crystal; symmetry; case; observed; functional; remark; result
triclinic K2H4CoS2O10; P-1; -; -; DFT-PBEsol; -; "unit-cell edge length a 5.323 angstrom; unit-cell parameter b 6.463 angstrom; lattice parameter c 7.340 angstrom; volumetric mass density 2.772 g/cc; mean nearest-neighbour (NN) spacing 1.496 angstrom"
CoAuCuBi3; P-3m1; -1.6% biaxial strain in the (11-20) plane; -; DFT-r2SCAN; -; "unit-cell edge length a 4.307 angstrom; lattice parameter c 15.81 angstrom; volumetric mass density 12.17 g/cc; mean nearest-neighbour (NN) spacing 2.659 angstrom; minimum distance from Co to its nearest neighbors 2.501 angstrom; largest Co–ligand distance in the first coordination shell 2.778 angstrom"
Fe2Pd3Ni3; Pmmm; -; -; DFT-PBEsol; -; "unit-cell edge length a 3.634 angstrom; unit-cell parameter b 3.706 angstrom; lattice parameter c 7.339 angstrom; volumetric mass density 10.20 g/cc; mean nearest-neighbour (NN) spacing 2.547 angstrom; minimum distance from Fe to its nearest neighbors 2.525 angstrom"
rhombohedral IrInF6; R-3m; -; -; DFT-PBEsol; doubtful; "unit-cell edge length a 9.576 angstrom; lattice parameter c 5.932 angstrom"
1T-TaS2; P-3m1; -1.5% uniaxial strain along [11-20]; "unstrained TaS2 (1T, P-3m1): a = 3.36, c = 5.9 Å (298 K, powder X-ray diffraction); unstrained TaS2 (1s, P-3m1): density 7.1 g/cm³ (pycnometry)"; r2SCAN+D3(BJ); -; "unit-cell edge length a 3.361 angstrom; lattice parameter c 5.937 angstrom; volumetric mass density 7.073 g/cc; mean nearest-neighbour (NN) spacing 2.459 angstrom; minimum distance from S to its nearest neighbors 2.459 angstrom; largest S–ligand distance in the first coordination shell 2.466 angstrom"
monoclinic C8H20AuF6N4P; C2/m; -; a = 12.255, b = 7.216, c = 8.599 Å (single crystal, 90 K, single-crystal X-ray diffraction, on the paper's own axes); HSE06+D3; -; "unit-cell edge length a 12.26 angstrom; unit-cell parameter b 7.152 angstrom; lattice parameter c 8.571 angstrom; volumetric mass density 2.299 g/cc; mean nearest-neighbour (NN) spacing 1.221 angstrom; cell angle beta (conventional cell) 98.54 deg"
trigonal Pb3Nb2TiO9; P-3m1; -; -; DFT-r2SCAN; -; "unit-cell edge length a 5.677 angstrom; lattice parameter c 6.982 angstrom; volumetric mass density 8.516 g/cc; mean nearest-neighbour (NN) spacing 2.157 angstrom"
triclinic Hg2TeS; P1; -; -; DFT-PBEsol; -; "unit-cell edge length a 4.395 angstrom; unit-cell parameter b 7.486 angstrom; lattice parameter c 10.61 angstrom; volumetric mass density 8.693 g/cc; mean nearest-neighbour (NN) spacing 2.543 angstrom; minimum distance from Hg to its nearest neighbors 2.418 angstrom"
rhombohedral WRu4NiAl2; R-3m; (10-10) plane strained biaxially by +1.2%; -; DFT-r2SCAN; -; "unit-cell edge length a 4.235 angstrom; lattice parameter c 20.87 angstrom; volumetric mass density 10.66 g/cc; mean nearest-neighbour (NN) spacing 2.572 angstrom; minimum distance from Ru to its nearest neighbors 2.556 angstrom; largest Ru–ligand distance in the first coordination shell 3.016 angstrom"
BaIrF6; R-3m; -; -; DFT-r2SCAN; -; "unit-cell edge length a 7.486 angstrom; lattice parameter c 7.260 angstrom; volumetric mass density 6.271 g/cc; mean nearest-neighbour (NN) spacing 2.057 angstrom"
IrAlO4; I41md; -1% uniaxial strain along [110]; -; DFT-r2SCAN; -; "unit-cell edge length a 6.259 angstrom; lattice parameter c 5.987 angstrom; volumetric mass density 8.021 g/cc; mean nearest-neighbour (NN) spacing 1.888 angstrom; minimum distance from Ir to its nearest neighbors 1.917 angstrom; largest Ir–ligand distance in the first coordination shell 1.978 angstrom"
monoclinic Ir3Co; C2/m; ↑↑ spin arrangement; -; DFT-PBEsol; -; "unit-cell edge length a 8.776 angstrom; unit-cell parameter b 2.679 angstrom; lattice parameter c 4.583 angstrom; volumetric mass density 19.92 g/cc; mean nearest-neighbour (NN) spacing 2.627 angstrom"